First-principles data

MgCu2SiS4 in I-42m, No. 121, +0.75% isotropic strain within the (001) plane
functional: PET-OMat-S (machine-learned potential)
volume: 19.0 Å³ per atom
measured: unstrained MgCu2SiS4 (Pmn21): volume = 18.83 Å³/atom (293 K, diffraction)

GeSi3 in P-6m2, No. 187
functional: DFT-r2SCAN
volume: 20.7 Å³ per atom

chalcopyrite ZnGeN2, +0.5% isotropic strain within the (001) plane
functional: PET-OMat-S+D3(BJ) (machine-learned potential)
volume: 11.5 Å³ per atom
measured: unstrained ZnGeN2 (Pna21): volume = 11.40 Å³/atom (diffraction)

In3AlAs2Sb2 in P3m1
functional: DFT-HSE06
volume: 30.2 Å³ per atom

AuPS2 in Cm, +2.4% uniaxial strain along [001]
functional: HSE06+D3
volume: 22.3 Å³ per atom

Co4Ni in Immm, No. 71, +2.4% isotropic strain within the (100) plane
functional: DFT-r2SCAN
volume: 11.1 Å³ per atom

MgPO3 in R-3, No. 148
functional: r²SCAN+D4
volume: 9.3 Å³ per atom

ZnIn2SnN4 in I-4
functional: DFT-r2SCAN
volume: 14.5 Å³ per atom